First-principles data

At the DFT (PBEsol) level, MoO6W in P4mm, no. 99 shows a calculated highest occupied to lowest unoccupied eigenvalue gap of 0.102 eV.
At the DFT (PBE) level, NbO8TaTi2 in C2/m, no. 12 shows a net magnetization of 0.12 μB per atom.
According to DFT (PBEsol), C14GeSi in Imm2, no. 44 (remark: doubtful: it includes the strain energy of another functional's geometry) has a formation energy of 0.55 eV per atom.
According to DFT (PBEsol), substitutional Al on the Si site (site 1 of 2) in α-N4Si3 (1 in every 12 substituted) (remark: doubtful) has a total magnetic moment per cell of 0.483 μ_B and a largest local spin magnetic moment μ_spin of 0.090 μ_B.
In experiments on GeSe (orthorhombic layered, Pnma), the ionisation energy is 5.48 eV (XPS). At the optB88-vdW level, a sheet of orthorhombic GeSe (thickness of 3 layers) shows an ionization potential (IP) of 4.74 eV.
At the DFT (PBE) level, the (010) surface of PdS2 in Pbca (11.2 Å film) (remark: doubtful) shows a vacuum work function of 4.76 eV.
According to r²SCAN+D3(BJ), substitutional Cu on the Zn site in Ag3Zn in P63/mmc, no. 194 (dopant: Cu, 16.7%) (remark: doubtful) has a density of states within about 0.4 eV of the Fermi energy of 0.252 states/eV per atom.
According to rev-vdW-DF2, Mo3ReS5SeTe2 in Pm, no. 6 has a formation energy of -0.62 eV per atom.
Experimentally, K (Im-3m) has a volume of 71.77 Å³/atom (66 K, diffraction). According to SevenNet-l3i5 (machine-learned potential), K in Im-3m, no. 229 has a volume per atom of 83.0 Å³ per atom.
According to WC, the BrIIn2(010) surface in Amm2, no. 38 (slab thickness = 9.3 Å) (remark: doubtful: it includes the strain energy of another functional's geometry) has an E_surf of 0.15 J/m².
According to DFT (LDA), substitutional As on the Ge site (site 2 of 3) in CGeSi2 in P3m1, no. 156 (1 in every 9 substituted) (remark: doubtful: it includes the strain energy of another functional's geometry) has a ΔE_sub of -0.16 eV.
At the revTPSS level, substitutional In on the Si site (10-fold site) in PdRuSi4 in R-3m, no. 166 (1 in every 16 substituted) (remark: doubtful: it includes the strain energy of another functional's geometry) shows a ΔE_sub of 1.13 eV.
According to DFT (PBE), a neutral O vacancy (next to 1 Ga and 3 In) in GaInO4Zn in R3m, no. 160 (vs. pure elements, 28 atoms/cell) (remark: doubtful: it includes the strain energy of another functional's geometry) has a formation energy E_f of 4.14 eV.
At the MACE-MPA-0 (machine-learned potential) level, the marcasite-type As2Ni(010) surface (slab thickness = 14.4 Å) shows an E_surf of 0.71 J/m².
According to DFT (LDA), a neutral In-on-Cu antisite defect (site 2 of 2) in Cu3GaIn2Se6 in P-4m2, no. 115 (vs. pure elements, 24 atoms/cell) (remark: doubtful: it includes the strain energy of another functional's geometry) has a formation energy E_f of 1.18 eV.
According to DFT (PBEsol), the (0001) surface of β-Ge3N4 in P63/m (7.7 Å film) has an E_surf of 2.17 J/m².